[MACE-MPA-0 (machine-learned potential)] GaAlIn2S6 (space group R3): wavenumber of the lowest-lying optical phonon at the Brillouin zone centre (negative if imaginary) = 56.41 cm^-1
[EAM (force field)] PtCoFe2 (space group Pmmm): wavenumber of the lowest-lying optical phonon at the Brillouin zone centre (negative if imaginary) = 86.82 cm^-1
[PBE+D3(BJ)] Mo2S2SeTe (space group P3m1), +2% strain along [0001], no Poisson relaxation: wavenumber of the lowest-lying optical phonon at the Brillouin zone centre (negative if imaginary) = 28.73 cm^-1
[DFT-PBE] Al2GaSbAs2 (space group I-4m2), under an applied pressure of 2 GPa: wavenumber of the lowest-lying optical phonon at the Brillouin zone centre (negative if imaginary) = 64.29 cm^-1
[RPBE] SrC2 (space group C2/c), on the lattice of CaC2: wavenumber of the lowest-lying optical phonon at the Brillouin zone centre (negative if imaginary) = 81.49 cm^-1
[MACE-MPA-0 (machine-learned potential)] TaCrN2 (space group P4/mmm): wavenumber of the lowest-lying optical phonon at the Brillouin zone centre (negative if imaginary) = -98.95 cm^-1
[PET-OMat-S (machine-learned potential)] Nb4TaHfN6 (space group P3m1): wavenumber of the lowest-lying optical phonon at the Brillouin zone centre (negative if imaginary) = 75.01 cm^-1
[DFT (LDA)] TiZrBa2O6 (space group P4mm): wavenumber of the lowest-lying optical phonon at the Brillouin zone centre (negative if imaginary) = 91.11 cm^-1
[PET-OMat-S (machine-learned potential)] CdAs2O6 (space group P-31m), cell parameters taken from MnAs2O6: wavenumber of the lowest-lying optical phonon at the Brillouin zone centre (negative if imaginary) = 143.1 cm^-1
[rev-vdW-DF2] TaNbP2 (space group Imm2), +1% biaxial strain in the (001) plane: wavenumber of the lowest-lying optical phonon at the Brillouin zone centre (negative if imaginary) = 153.3 cm^-1
[DFT-PBEsol] ZnK4P2 (space group R-3m), biaxial ε∥ = +0.5%, (0001) plane: wavenumber of the lowest-lying optical phonon at the Brillouin zone centre (negative if imaginary) = 51.51 cm^-1
[DFT-PBE] AlGaAsSb (space group R3m): wavenumber of the lowest-lying optical phonon at the Brillouin zone centre (negative if imaginary) = 47.61 cm^-1
[PBE+D3(BJ)] PtTe2 (space group P-3m1): wavenumber of the lowest-lying optical phonon at the Brillouin zone centre (negative if imaginary) = 103.5 cm^-1
[DFT-PBEsol] tetragonal perovskite TiBaO3, +1% (001) biaxial strain, out-of-plane dimension fixed: wavenumber of the lowest-lying optical phonon at the Brillouin zone centre (negative if imaginary) = -183.3 cm^-1, average high-frequency dielectric constant = 6.196, orientationally averaged refractive index in the long-wavelength limit = 2.489, Δn (ne − no) = -0.161; vs lab value: unstrained TiBaO3 (perovskite, P4mm): refractive index = 2.4; unstrained TiBaO3 (tetragonal perovskite, P4mm): electronic permittivity = 5.3 (single crystal, ellipsometry); unstrained TiBaO3 (tetragonal, P4mm): size of the birefringence = 0.055 (single crystal, 298 K, negative, n_c - n_a = -0.055)
[DFT-PBE] WNbCO (space group P3m1): wavenumber of the lowest-lying optical phonon at the Brillouin zone centre (negative if imaginary) = 86.50 cm^-1
[PET-OMAD-S (machine-learned potential)] AlGa2In3Sb6 (space group C222): wavenumber of the lowest-lying optical phonon at the Brillouin zone centre (negative if imaginary) = 44.42 cm^-1
[DFT-PBE] cubic Laves phase Pd2Ca, under an applied pressure of 3 GPa: wavenumber of the lowest-lying optical phonon at the Brillouin zone centre (negative if imaginary) = 65.17 cm^-1
[DFT (LDA)] Hf2SrSnO6 (space group Amm2): wavenumber of the lowest-lying optical phonon at the Brillouin zone centre (negative if imaginary) = -96.49 cm^-1
[DFT-PBEsol] InLaSrO4 (space group I4mm): wavenumber of the lowest-lying optical phonon at the Brillouin zone centre (negative if imaginary) = -101.9 cm^-1, average high-frequency dielectric constant = 4.533, orientationally averaged refractive index in the long-wavelength limit = 2.129, Δn (ne − no) = 0.077
[PET-OMAD-S (machine-learned potential)] AlGa7Sb2As6 (space group R3): wavenumber of the lowest-lying optical phonon at the Brillouin zone centre (negative if imaginary) = 56.92 cm^-1
[PET-OMat-S (machine-learned potential)] SnGe6SeTe6 (space group Cm): wavenumber of the lowest-lying optical phonon at the Brillouin zone centre (negative if imaginary) = 28.69 cm^-1
[PET-OMat-S (machine-learned potential)] Ni6CoMn (space group P4/mmm): wavenumber of the lowest-lying optical phonon at the Brillouin zone centre (negative if imaginary) = 152.1 cm^-1
[DFT-PBEsol] ordered Sn0.1Si0.9 (space group I-4m2), -1% [001] uniaxial strain: wavenumber of the lowest-lying optical phonon at the Brillouin zone centre (negative if imaginary) = 66.71 cm^-1
[DFT-PBEsol] CsI (space group Fm-3m), biaxial ε∥ = +2%, (111) plane: wavenumber of the lowest-lying optical phonon at the Brillouin zone centre (negative if imaginary) = 58.17 cm^-1, average high-frequency dielectric constant = 2.857, orientationally averaged refractive index in the long-wavelength limit = 1.690, Δn (ne − no) = -0.010; vs lab value: unstrained CsI (CsCl type, Pm-3m): electronic permittivity = 3 (infrared reflectivity oscillator fit); unstrained CsI (Pm-3m): refractive index = 1.74
[PET-OMat-S (machine-learned potential)] CdLa2Ba2O6 (space group I4/mmm): wavenumber of the lowest-lying optical phonon at the Brillouin zone centre (negative if imaginary) = -144.3 cm^-1
[DFT-r2SCAN] CdRbSb (space group P4/nmm): wavenumber of the lowest-lying optical phonon at the Brillouin zone centre (negative if imaginary) = 35.48 cm^-1
[PBE+D3(BJ)] InTe (space group C2/m): wavenumber of the lowest-lying optical phonon at the Brillouin zone centre (negative if imaginary) = 44.47 cm^-1
[DFT (LDA)] ScGaN2 (space group P-4m2): wavenumber of the lowest-lying optical phonon at the Brillouin zone centre (negative if imaginary) = 193.2 cm^-1
[DFT-PBEsol] ordered Ga0.5Al0.5Sb (space group R3m), biaxial ε∥ = -1%, (0001) plane: wavenumber of the lowest-lying optical phonon at the Brillouin zone centre (negative if imaginary) = 43.90 cm^-1
[PET-MAD-S 1.6 (machine-learned potential)] Cu2PtO4 (space group I41/a): wavenumber of the lowest-lying optical phonon at the Brillouin zone centre (negative if imaginary) = 104.9 cm^-1
[DFT-r2SCAN] hcp Pd, +2% (10-10) biaxial strain, out-of-plane dimension fixed: wavenumber of the lowest-lying optical phonon at the Brillouin zone centre (negative if imaginary) = 45.75 cm^-1
[MACE-MPA-0 (machine-learned potential)] FeGe2 (space group P4/mmm): wavenumber of the lowest-lying optical phonon at the Brillouin zone centre (negative if imaginary) = 111.5 cm^-1